DFT results

| Crystal | Space group | Case | Theory | Volume [Å³ per atom] | measured |
|---|---|---|---|---|---|
| TiZrSe₄ | P2/m, monoclinic | - | LDA | 21.6 | volume = 23.13 Å³/atom (diffraction) |
| AlHfC₂ | P4/mmm, tetragonal | - | r²SCAN-L | 11.4 | - |
| Ga₃In₂As₄Sb | Cm, monoclinic | - | HSE06 | 26.2 | - |
| Au₂HPS₄ | P1, triclinic | - | r²SCAN | 24.0 | - |
| La6Al2O | Fm-3m | - | HSE06 | 29.2 | - |
| InYK₂O₄ | P2/m, monoclinic | - | r²SCAN | 15.3 | - |
| CdZn3S3Te | P3m1 | at 2 GPa | HSE06 | 22.8 | - |
| SnPb₃S₄ | C2/m, monoclinic | -0.75% equibiaxial strain in (001) | SevenNet-l3i5 (machine-learned potential) | 26.4 | - |